Crystal; Symmetry; Case; Theory; Remark; Result; experiment
C10H8Br2Cl2N2Pd; P-1; at 2 GPa; rVV10; without LO-TO splitting; highest phonon wavenumber at q = 0 (without LO–TO splitting) 3181 cm^-1; -
NaAgMnH6; F-43m; -; rSCAN; doubtful; harmonic mean of the directional hole effective masses 0.689 m_e; -
Ga4Cr3Mn; P4/mmm; -; DFT (PBEsol); -; "elastic modulus C13 115.7 GPa; elastic modulus C33 202.7 GPa; elastic modulus C44 88.57 GPa; maximum local spin moment 2.463 μB; νH 0.363"; -
Tl2K3Br5; I4/mmm; -; HSE06 hybrid DFT; doubtful: it includes the strain energy of another functional's geometry; formation energy from the elements -1.55 eV atom⁻¹; -
Sc2ZnGeO6; P-3m1; -; SevenNet-l3i5+D3(BJ) (machine-learned potential); -; "elastic modulus C44 24.96 GPa; νH 0.375"; -
C4H4GaI3N2; P-1; -; r2SCAN+D3(BJ); -; minimum optical phonon frequency ω_min at the Γ point (imaginary modes negative) 19.47 cm^-1; -
ordered In0.5Ga0.5S0.5Te0.5; Ima2; -; MGGAC; -; electron band mass 0.35 m_e; -
Zr2GeC MAX phase; P6_3/mmc; +2.25% biaxial strain in the (0001) plane; DFT-LDA; -; mean atomic volume 16.3 Å³/atom; -
Mn3HgS2Te2; R3m; -; MACE-MPA-0 (machine-learned potential); -; "elastic modulus C44 11.81 GPa; νH 0.318; polycrystalline longitudinal elastic wave velocity vl 3.314 km/s; vt (polycrystal) 1.711 km/s; θD from elastic constants 186.9 K"; -
B6PN3Sb2; P3m1; -; PET-OMat-S (machine-learned potential); without LO-TO splitting; highest phonon wavenumber at q = 0 (without LO–TO splitting) 1129 cm^-1; -
Cr2Nb2Ti3; C2/m; -; HSE06 hybrid DFT; -; formation energy from the elements 0.38 eV atom⁻¹; -
Sc2AlBN4; Pm; -; r2SCAN meta-GGA; -; "mass density 3.712 g cm⁻³; avg. NN distance rNN 1.773 Å; a 4.622 Å; length of lattice vector b 3.052 Å; cell parameter along the c axis 5.831 Å; β (conventional cell) 92.12 °"; -
Ni2CuAl3; P3m1; on the lattice of Ni2AgAl3; DFT (PBEsol); -; "DOS within ~0.2 eV of EF 0.480 states/eV per atom; isotropic shear modulus μ (Hill approximation) 41.05 GPa; Young's modulus (Voigt–Reuss–Hill average) 107.5 GPa; elastic modulus C11 139.3 GPa; elastic modulus C12 79.40 GPa; elastic modulus C13 50.35 GPa"; -
La2Si2O7; C2/m; -; DFT (PBEsol); -; "mass density 4.594 g cm⁻³; avg. NN distance rNN 1.783 Å; a 7.254 Å; length of lattice vector b 9.465 Å; cell parameter along the c axis 4.781 Å; β (conventional cell) 100.9 °"; La2Si2O7 (monoclinic, P21/c): density = 4.85 g/cm³
Hg4Zn3STe6; R3m; -; HSE06 hybrid DFT; -; theoretical Eg 0.42 eV; -
Hf2Ir3Ni4; C2/m; on the lattice of Hf2Co3Ni4; DFT (PBEsol); -; "avg. NN distance rNN 2.364 Å; average Ir-site bond length (8 nearest neighbors) 2.405 Å"; -
Lu2SSe2; Immm; -2% uniaxial strain along [001]; DFT (PBEsol); -; "harmonic mean of the directional hole effective masses 0.327 m_e; elastic strain energy 2.005 meV/atom; uniaxial stress σ (positive in tension) -1.207 GPa"; -
ordered Sn0.5Si1.5GeC; Cm; at 6 GPa; r2SCAN meta-GGA; -; DOS within ~0.2 eV of EF 0.205 states/eV per atom; -
TaNbRu2Ni4; Pmm2; -; MACE-MPA-0 (machine-learned potential); -; minimum optical phonon frequency ω_min at the Γ point (imaginary modes negative) 112.0 cm^-1; -
La2SeH4; R-3m; -; DFT (PBEsol); -; "a 4.005 Å; cell parameter along the c axis 22.28 Å; mass density 5.807 g cm⁻³; avg. NN distance rNN 2.447 Å"; a = 4.054, c = 22.609 Å (powder, 310 K, in situ neutron diffraction)
Sn3Br2I4; P-3m1; at 6 GPa; rev-vdW-DF2; -; mean atomic volume 31.4 Å³/atom; -
CoPd2K2S4; Fmmm; spins alternating (010) planes; HSE06 hybrid DFT; -; net magnetic moment μ 0.00 μB per atom; -
TiVIr6; P-6m2; -; r2SCAN+D3(BJ); -; mean atomic volume 13.9 Å³/atom; -
PtWSe4; C2/m; -; r2SCAN+rVV10; -; formation energy from the elements -0.26 eV atom⁻¹; -
Re4Ti3Si; Pmmm; -; DFT-LDA; -; theoretical Eg 0.00 eV; -
SnNiRhPrSb; P4/nmm; -; PET-OMat-S (machine-learned potential); -; mean atomic volume 20.6 Å³/atom; -
CaBa2S3; P-3m1; -; PET-OMAD-S (machine-learned potential); -; mean atomic volume 28.5 Å³/atom; -
ScY2GaN4; Cmmm; -; HSE06 hybrid DFT; -; mean atomic volume 12.8 Å³/atom; -
VMnAl2; P4/mmm; -; r2SCAN meta-GGA; -; "DOS within ~0.2 eV of EF 0.531 states/eV per atom; spin polarization around the Fermi energy -24.31 %; maximum local spin moment 3.163 μB"; -
NaSbS2; C2/c; -; DFT (PBEsol); -; bulk modulus B 28 GPa; -
RhFeSrAs2; F222; I-4m2 order; HSE06 hybrid DFT; -; theoretical Eg 0.00 eV; -
ordered Cs2KSb0.5P0.5; P-6m2; +2% uniaxial strain along [0001]; HSE06 hybrid DFT; doubtful; harmonic mean of the directional hole effective masses 1.457 m_e; -